Simulation summary

hexagonal La5Sn3 (P6_3/mcm)
functional: PBE+D3(BJ)
formation enthalpy: -0.71 eV/atom

trigonal GeO8Ti3 (P312), uniaxial strain ∥ [0001]: -1.5%
functional: LDA
remark: doubtful
hole effective mass mh* harmonically averaged over directions: 1.686 m_e

rhombohedral Al2AsIn2P3 (R3m), (0001) in-plane biaxial strain of -1.2%
functional: PBE
cell volume per atom: 23.8 A^3/atom

CsCl-type LiMg
functional: PBEsol
density of states within about 0.2 eV of the Fermi energy: 0.415 states/eV per atom
mean Fermi velocity ⟨vF⟩: 9.187 10⁵ m/s
GH: 17.23 GPa
Young's modulus (Voigt–Reuss–Hill average): 42.40 GPa
elastic stiffness constant C11: 36.51 GPa
elastic stiffness constant C12: 21.05 GPa

BrMoTe4, 2D sheet, uniaxial strain of +2% in the sheet plane, transverse to the shortest primitive vector, no Poisson relaxation
functional: SevenNet-0 (machine-learned potential)
remark: without LO-TO splitting
ω_max(Γ): 211 cm⁻¹

rhombohedral CGe5Sn4 (R3m)
functional: r2SCAN
density of states within about 0.2 eV of the Fermi energy: 0.167 states/eV per atom

tetragonal HfO6Sr2Zr (P4/mmm), pressurized to 4 GPa
functional: PBEsol
cell volume per atom: 13.6 A^3/atom

cubic Cu2O (Pn-3m)
functional: GW (G₀W₀@PBEsol)
calculated lowest direct bandgap: 1.310 eV
expt.: band gap = 2.2 eV (cuprite)

orthorhombic GeSi (Pmma), (010) in-plane biaxial strain of -1%
functional: rSCAN
cell volume per atom: 21.1 A^3/atom

PbAl2O4 (Ama2)
functional: PBEsol
density: 5.437 g/cm³
avg. NN distance rNN: 1.838 Å
unit-cell parameter a: 8.466 Å
unit-cell edge length b: 9.210 Å
c: 5.095 Å
⟨d⟩ from the Al site to its 4 NNs: 1.765 Å
expt.: a = 8.458, b = 9.234, c = 5.07 Å (diffraction, on the paper's own axes); PbAl2O4 (P21): density = 5.64 g/cm³

B2 AlCo, (110) in-plane biaxial strain of +1%
functional: r2SCAN
wavenumber of the lowest-lying optical phonon at the Brillouin zone centre (negative if imaginary): 328.4 cm⁻¹

trigonal HfN6Ti3Zr2 (P3m1)
functional: MS2
density of states within about 0.4 eV of the Fermi energy: 0.374 states/eV per atom